Simulation summary

ordered Cd0.5Hg0.5Te (#115)
functional: hybrid DFT (HSE06)
calculated smallest direct gap: 0.678 eV

Ca2LaTaO6 (#148)
functional: MACE-MPA-0 (machine-learned potential)
minimum optical phonon frequency ω_min at the Γ point (imaginary modes negative): 113.7 1/cm

SrAg2GaSn (#44)
functional: r²SCAN+D3(BJ)
E_f: -0.35 eV atom⁻¹

Ag2HgBr2I2 (#1), biaxially strained by +1.5% in the (010) plane
functional: AM05
energy relative to the unstrained structure: 0.690 meV per atom
mean in-plane stress σ_∥ (positive = tensile): 0.212 GPa

Sr4IrAu (#123)
functional: PET-OMat-S (machine-learned potential)
E_f: -0.36 eV atom⁻¹

NaMg2AlS4 (I-42m), -2.4% biaxial strain in the (100) plane
functional: hybrid DFT (HSE06)
calculated smallest direct gap: 4.578 eV

Ni3FeAl4 (#123)
functional: PBEsol+SOC
calculated E_g: 0.00 eV

LaZn4 (#139)
functional: DFT (r2SCAN)
volume per atom: 18.9 Å^3/atom
experiment: LaZn4 (Cmcm): volume = 20.01 Å³/atom (296 K, diffraction)

MgInAlSe4 (#82)
functional: BLYP
electron effective mass m*: 0.21 m0

BaSrZnAl (#160)
functional: DFT (r2SCAN)
near-Fermi-level density of states (DOS, window half-width ≈ 0.2 eV): 1.033 states/eV per atom
mean Fermi speed: 2.514 10⁵ m/s
intraband plasma frequency ω_p (isotropic average): 2.660 eV
intraband plasma frequency ω_p (E ∥ ab): 3.162 eV
ω_p ∥ c: 1.110 eV
direction-averaged ρλ: 23.73 10⁻¹⁶ Ω m²

KCuCl2 (#166)
functional: hybrid DFT (HSE06)
calculated E_g: 4.77 eV

InTeS (Cmcm), at 4.5 GPa
functional: DFT (LDA)
calculated E_g: 0.00 eV

Heusler TiCo2Ge, constrained to the TiCo2Si lattice
functional: hybrid DFT (HSE06)
net magnetic moment μ: 0.50 μB per atom
experiment: unstrained TiCo2Ge (L2_1 Heusler, Fm-3m): saturation moment per atom = 0.485 μB (5 K, SQUID magnetometry)

SrZnPd4 (#65)
functional: DFT-PBEsol
remark: doubtful: the cell and its end members may not have kept one structure
SrZn5–SrPd5 mixing energy (P6/mmm endmembers as reference): -203.5 meV per atom

LiTaRuSi (#216)
functional: DFT-PBEsol
minimum optical phonon frequency ω_min at the Γ point (imaginary modes negative): 213.1 1/cm
relative permittivity ε_r (electronic contribution, averaged over directions): 21.22
average lattice thermal conductivity at 300 K: 28.42 W/(m K)
direction-averaged lattice contribution to the thermal conductivity at 300 K with every element isotopically pure: 29.29 W/(m K)
long-wavelength refractive index n_∞ averaged over polarisation directions: 4.606
birefringence (n_e − n_o): 0.000

ordered BaAs0.25P2.75 (#1)
functional: DFT-PBEsol
polycrystalline shear wave velocity: 2.443 km/s
Debye temperature from elastic constants: 278.4 K